GeSiO4 (space group C222_1, No. 20)
functional: SevenNet-l3i5 (machine-learned potential)
V/N: 15 A^3/atom

In2AlAsSb2 (space group Cm, No. 8)
functional: MACE-MPA-0 (machine-learned potential)
V/N: 32 A^3/atom

In2Ga2Te2SeS (space group Cm, No. 8)
functional: r²SCAN+D3(BJ)
V/N: 29 A^3/atom

CaH2 (space group P4_2/mnm, No. 136)
functional: r2SCAN meta-GGA
V/N: 16 A^3/atom
experiment: CaH2 (Pnma): volume 12.23 Å³/atom (293 K, diffraction)